First-principles data

HSE06 predicts that Cs2SiS3 [C2/m] (+3% uniaxial strain along [100], other dimensions held) has a calculated direct gap E_g,dir of 4.079 eV, a ΔE vs. the undeformed cell of 2.134 meV/atom and a uniaxial stress σ (positive in tension) of 0.676 GPa.
LDA gives Be5STe4 [Imm2, no. 44] a calculated direct gap E_g,dir of 2.659 eV.
r²SCAN gives SnO2 [Fd-3m, no. 227] (sheared by +3% between the [110] and [001] axes) a calculated direct gap E_g,dir of 2.487 eV. Measurements on unstrained SnO2 (P42/mnm) find a band gap of 3.3 eV (powder, diffuse-reflectance absorption edge).
HSE12 gives C8H18N2Te4 [C2/m, no. 12] (biaxial ε_∥ = -1.5%, (100) plane) a calculated direct gap E_g,dir of 2.120 eV and a hole effective mass (harmonic mean over directions) of 0.941 m_e.